C14H9N2Cl (P21) by r2SCAN+D4 -> heat of formation 0.02 eV atom⁻¹
Th2C2Sb (C2/c) by derived from the RPA on the volume (on r2SCAN's orbitals) -> volumetric thorium density ρ_Th (RPA) 7.06 g/cc
intermetallic Fe2Co (I4/mmm), (101) surface plane by DFT-r2SCAN -> surface energy σ 2.87 J/m2
AsS2 (P21) by DFT-HSE06 -> theoretical VBM–CBM gap 2.06 eV
strontium aluminum phosphide (Sr3Al2P4) (C2/c), (101) surface plane by DFT-r2SCAN -> valence band maximum below the vacuum level 3.87 eV
scheelite-type SrMoO4 (I41/a) by DFT-r2SCAN -> heat of formation -2.77 eV atom⁻¹ [experiment: formation enthalpy = -371.3 kcal/mol (298 K)]
β-BBO by DFT-r2SCAN -> bulk modulus 56 GPa [experiment: bulk modulus = 60.6 GPa (β)]
SbTeBr (Pnma) by G0W0 from r2SCAN (with r2SCAN's spin-orbit coupling added) -> theoretical lowest direct energy gap at the G0W0 level including spin–orbit interaction 1.52 eV, theoretical direct QP gap minus fundamental QP gap (G_0W_0, SOC included) 0.06 eV
magnesium zinc phosphide (MgZn2P2) (P-4m2) by the RPA on the volume (on r2SCAN's orbitals) -> V_RPA 19.54 Å3/atom
barytocalcite barium calcium carbonate by DFT-HSE06 -> theoretical VBM–CBM gap 6.72 eV
Hg2Cd3SeS4 (I-4m2), (100) surface plane by DFT-r2SCAN -> surface energy σ 0.36 J/m2
Ta7Fe6 (R-3m) by DFT-r2SCAN -> maximum on-site magnetic moment 2.29 μ_B, saturation magnetic polarisation J_s 0.00 T, spin polarization ratio at the Fermi energy (absolute value) 0.00 %, energetic preference for ferromagnetism over the lowest-lying alternative ordering -43 meV per magnetic atom
BaSrO2 (R-3m) by derived from diffusion Monte Carlo on cohesion (with LDA's fixed nodes) and from the RPA on formation and cohesion (on r2SCAN's orbitals) -> amount by which the random phase approximation underestimates the cohesive energy 0.20 eV atom⁻¹
barium aluminum phosphide (Ba3AlP3) (Cmce) by DFT-HSE06 -> theoretical VBM–CBM gap 1.35 eV
ZrAuIn (F-43m) by DFT-r2SCAN -> relative energy of the ZrBeSi-type structure 111 meV/atom
monoclinic cesium tin chloride by TASK -> theoretical VBM–CBM gap 4.16 eV [experiment: optical gap = 3.33 eV (at room temperature, by UV-visible absorption spectroscopy, on a powder)]